Simulation summary

DFT (PBEsol) predicts that Ni at the Pd position (Ni_{Pd}) in C15 EuPd2 (25% Ni) (remark: doubtful) has a density of states within about 0.4 eV of the Fermi level of 1.517 states/eV per atom and a spin polarisation near the Fermi level of 68.94 %.
DFT (PBE) gives Ta2Ga3Ag3 in P-4m2 a density of states within about 0.4 eV of the Fermi level of 0.726 states/eV per atom.
SCAN gives Na3Hg in I4/mmm a density of states within about 0.4 eV of the Fermi level of 0.435 states/eV per atom.
DFT (PBEsol) predicts that neutral interstitial H (H_{i}) in bcc Cr (32-atom cell) has a density of states within about 0.4 eV of the Fermi level of 0.797 states/eV per atom.
DFT-LDA predicts that HfTiVN3 in P3m1 has a density of states within about 0.4 eV of the Fermi level of 0.510 states/eV per atom.
DFT (PBE) predicts that a neutral Ag vacancy (V_{Ag}) in MgAg in R-3m (32-atom cell) has a density of states within about 0.4 eV of the Fermi level of 0.331 states/eV per atom.
DFT-LDA gives VPtS4 in P-3m1 a density of states within about 0.4 eV of the Fermi level of 0.472 states/eV per atom, a spin polarisation near the Fermi level of 53.08 % and a largest spin moment on one atom of 1.015 μB.
DFT (r2SCAN) gives Mn substituting for Fe in Zr2Fe in I4/mcm (12.5% Mn) a density of states within about 0.4 eV of the Fermi level of 1.015 states/eV per atom.
DFT (r2SCAN) predicts that MnB2 in P6/mmm has a density of states within about 0.4 eV of the Fermi level of 0.137 states/eV per atom and a largest spin moment on one atom of 2.797 μB. Experiment gives MnB2 (P6/mmm) an ordered moment of 2.6 μB (for Mn, by neutron diffraction).
DFT (PBEsol) gives Al substituting for Ge (site 6 of 7) in SiMo4Ge7 in Pm (14.3% Al) a density of states within about 0.4 eV of the Fermi level of 0.281 states/eV per atom.
r2SCAN+SOC gives As at the Sn position (As_{Sn}) (next to 2 Ge and 2 Sn) in Sn2GeSi in Pmm2 (under +0.5% of biaxial strain in the (001) plane ({001} on the underlying tetragonal axes), 25% As) a density of states within about 0.4 eV of the Fermi level of 0.324 states/eV per atom.
revPBE gives GaTi in R-3m a density of states within about 0.4 eV of the Fermi level of 1.150 states/eV per atom.
DFT (PBEsol) gives TaWTiN3 in P3 a density of states within about 0.4 eV of the Fermi level of 0.151 states/eV per atom.
DFT-LDA gives Zr at the La position (Zr_{La}) in LaB6 in Pm-3m (1 in 4) a density of states within about 0.4 eV of the Fermi level of 0.151 states/eV per atom.
LDA (VWN) predicts that a neutral Mo vacancy (V_{Mo}) (site 2 of 2) in MoN in P63/mmc (32-atom cell) has a density of states within about 0.4 eV of the Fermi level of 0.403 states/eV per atom.
RPBE predicts that neutral Ga on the P site (Ga_{P}) in GaAlPN in Pmm2 (32-atom cell) has a density of states within about 0.4 eV of the Fermi level of 0.153 states/eV per atom.